crystal	space group	case	functional	result	lab value
orthorhombic Li<sub>2</sub>Ca<sub>6</sub>Zn(133) surface	Fmmm, no. 69	-	DFT (r2SCAN)	work function 2.98 eV	-
tetragonal La<sub>2</sub>MgSb<sub>4</sub>(113) surface	P-4m2, no. 115	-	r²SCAN+rVV10	surface energy 0.84 J/m2	-
HgCd4S5	R3m	-	derived from AMSET without the carriers' screening of phonons (r²SCAN's bands fitted to HSE06's, with spin-orbit coupling), and from the phonons' Boltzmann equation (r²SCAN+rVV10)	peak figure of merit with holes at 600 K for the lattice scaled from 300 K 0.301	-
tetragonal KInSe<sub>2</sub>	I-42d, no. 122	-	hybrid DFT (HSE06)	calculated least direct gap 2.21 eV; calculated band gap with spin-orbit coupling 2.18 eV	KInSe2 (C2/c): optical gap 2.71 eV (at an unstated temperature, from a Tauc plot of absorption, on a film)
orthorhombic LiAu<sub>2</sub>Ga<sub>2</sub>	Pmmn, no. 59	-	r²SCAN+rVV10	density 10.50 g/cm³; energy above competing phases 28 meV/atom; cohesive energy 3.40 eV/atom; states at Fermi level 0.32 per eV per atom	-
β′-molybdenum trioxide(001) surface	P2<sub>1</sub>/c, no. 14	-	r²SCAN+U	ionization energy 7.99 eV	MoO3 (Pnma): ionisation energy 9.5 eV
trigonal MgZr<sub>2</sub>Rh<sub>3</sub>	P-3m1, no. 164	-	DFT (r2SCAN)	energy of formation -0.84 eV/atom	-
monoclinic Ga<sub>6</sub>Se<sub>7</sub>	P2<sub>1</sub>/m, no. 11	wavelength: 570, thickness: 1500, diameter: 20, bias: 2, gap: HSE06, bands: hse06	HSE06, with r²SCAN's spin-orbit correction	calculated band gap in the photodiode 1.28 eV	-